trigonal magnesium niobium oxide (Mg3Nb6O11) [P-3m1, trigonal] / r2SCAN / calculated VBM–CBM gap 0.5 eV
Sc8In7IrF48 [R-3] / HSE06 / calculated VBM–CBM gap 4.6 eV
Ag2BeSnSe4 [I-42m] / HSE06 / calculated VBM–CBM gap 0.7 eV
rhombohedral gallium chromium oxide (GaCrO3) [R-3, rhombohedral] / HSE06 / calculated VBM–CBM gap 5.1 eV
cubic thallium tantalum selenide (Tl3TaSe4) [I-43m, cubic] / HSE06 / calculated VBM–CBM gap 2.8 eV
tetragonal ordered BaHf0.0625Zr0.75Ti0.1875O3 [I4mm, tetragonal] / r²SCANh / calculated VBM–CBM gap 4.0 eV
orthorhombic ordered Mg0.4Cd0.2Zn0.4Se [Imm2, orthorhombic] / an optimally tuned hybrid with spin-orbit coupling / calculated VBM–CBM gap 3.1 eV
monoclinic ruthenium tungsten sulfide (RuW7S16) [Cm, monoclinic] / HSE06+D3 / calculated VBM–CBM gap 1.1 eV
triclinic VCd7Si8As4P12 [P1, triclinic] / HSE06 / calculated VBM–CBM gap 1.6 eV
LiNbO3-type ZnGeO3 [R3c] / HSE06 / calculated VBM–CBM gap 3.7 eV
rhombohedral barium tin oxide (BaSn3O4) [R-3m, rhombohedral] / HSE06 / calculated VBM–CBM gap 1.7 eV
orthorhombic Bi2S3 / HSE06 / calculated VBM–CBM gap 2.0 eV; vs experimental value: band gap = 1.33 eV
hexagonal molybdenum nitride (MoN2) [P-6m2, hexagonal] / HSE06 / calculated VBM–CBM gap 1.2 eV
Ag2BeGeS4 [I-4] / DD-RSH-CAM with spin-orbit coupling / calculated VBM–CBM gap 3.2 eV
orthorhombic zirconium molybdenum nitride (ZrMoN2) [Pnma, orthorhombic] / r2SCAN / calculated VBM–CBM gap 0.0 eV
C14 TaMn2 / PBEsol / calculated VBM–CBM gap 0.0 eV
NiAs-type NbS / r2SCAN / calculated VBM–CBM gap 0.0 eV
YSc3O6 [Ia-3] / HSEsol / calculated VBM–CBM gap 5.4 eV
orthorhombic ordered Sr0.125Ca0.875Sn2O5 [Fmm2, orthorhombic] / HSE06 / calculated VBM–CBM gap 3.2 eV
Gd2LuNi9 [R3m] / r2SCAN / calculated VBM–CBM gap 0.0 eV
LiMn2I6 [C2/m] / HSE06 / calculated VBM–CBM gap 0.0 eV
monoclinic zinc indium aluminum sulfide (ZnInAlS4) [P2_1/m, monoclinic] / HSE06 / calculated VBM–CBM gap 3.3 eV
InAlTe3 [Cc] / an optimally tuned hybrid with spin-orbit coupling / calculated VBM–CBM gap 1.7 eV
orthorhombic intermetallic Sc6Co2Al [Immm, orthorhombic] / r2SCAN / calculated VBM–CBM gap 0.0 eV
BaAg2GeS4 [I-42m] / an optimally tuned hybrid with spin-orbit coupling / calculated VBM–CBM gap 2.1 eV; vs experimental value: band gap = 2.02 eV (tetragonal)
BiAl7Te16O44 [P1] / r²SCANh / calculated VBM–CBM gap 3.7 eV
orthorhombic gallium aluminum nitride (Ga2AlN3) [Imm2, orthorhombic] / DD-RSH-CAM with spin-orbit coupling / calculated VBM–CBM gap 4.3 eV; vs experimental value: Ga2AlN3 (alloy, P63mc): band gap = 4.09 eV (film, photoluminescence peak)
orthorhombic SrPH [Pnma, orthorhombic] / HSE06 / calculated VBM–CBM gap 1.5 eV
MoRu6Al5 [Cmmm] / r2SCAN / calculated VBM–CBM gap 0.0 eV
triclinic VTe7S8O32 [P1, triclinic] / HSE06 / calculated VBM–CBM gap 2.6 eV
ZrTi6Sn4 [R-3m] / r2SCAN / calculated VBM–CBM gap 0.0 eV
trigonal calcium zinc nitride (CaZn2N2) [P-3m1, trigonal] / DD-r²SCANH with spin-orbit coupling / calculated VBM–CBM gap 2.0 eV; vs experimental value: band gap = 1.9 eV (crystalline CaZn2N2, powder, 300 K, optical absorption)